Simulation summary

1. GeSi2N4 (Cc): PET-MAD-S 1.6 (machine-learned potential) average volume per atom 10.1 Å³/atom
2. B3 aluminium phosphide: PET-OMat-S (machine-learned potential) average volume per atom 20.9 Å³/atom
3. BInPSb (P3m1, trigonal): GGA-PBE average volume per atom 22.3 Å³/atom
4. Na3PSe4 (sodium tetraselenophosphate) (P-421c, tetragonal): GGA-PBE average volume per atom 25.1 Å³/atom
5. AgTe2Se (I4/mmm): GGA-PBEsol average volume per atom 25.5 Å³/atom
6. Ba2FeTaO6 (barium iron tantalate) (P4/mmm, tetragonal): GGA-PBEsol (remark: not the ground state) average volume per atom 13.1 Å³/atom
7. cubic double perovskite strontium nickel tungstate: r²SCAN average volume per atom 12.3 Å³/atom [expt.: Sr2NiWO6 (I4/m): volume 12.22 Å³/atom (diffraction)]
8. C (carbon) (R-3m, rhombohedral): PBE+D2 average volume per atom 8.8 Å³/atom [expt.: C (Fd-3m): volume 5.67 Å³/atom (303 K, diffraction)]
9. MnSi2 (I4/mcm): MACE-MPA-0 (machine-learned potential) average volume per atom 12.7 Å³/atom
10. Ge4N8SiSn (Pm, monoclinic): GGA-PBEsol average volume per atom 12.8 Å³/atom
11. CaC2-type lutetium dicarbide: SevenNet-0 (machine-learned potential) average volume per atom 12.8 Å³/atom
12. sodium tantalum niobium oxide Na2TaNbO6 (R3, rhombohedral): GGA-PBE average volume per atom 12.3 Å³/atom
13. ordered Si0.75Ge0.25O2 (P3m1, trigonal): r²SCAN+D3(BJ) average volume per atom 17.7 Å³/atom
14. ordered TiSi0.5Ge0.5 (P21/m, monoclinic): PET-MAD-S 1.6 (machine-learned potential) average volume per atom 15.4 Å³/atom
15. NbMn (R-3m): GGA-PBE average volume per atom 14.9 Å³/atom
16. PbCaTiRuO6 (I-4): GGA-PBE average volume per atom 12.1 Å³/atom